Computed values

Compound & Symmetry & Functional & Result & measured \\
\hline
VTiCN & P4/mmm & LDA & volume 8.9 Å3/atom & - \\
Sb$_2$Te$_3$ & R-3m, No. 166 & PBE+D3(BJ) & Hill shear modulus 25.19 GPa; Hill Young's modulus E$_H$ 62.57 GPa; elastic modulus C$_{11}$ 80.61 GPa; elastic modulus C$_{12}$ 20.55 GPa; elastic modulus C$_{13}$ 28.19 GPa; elastic modulus C$_{33}$ 52.68 GPa & shear modulus = 18 GPa (polycrystal, 300 K, resonant ultrasound), Young's modulus = 45 GPa (polycrystal, 300 K, resonant ultrasound) \\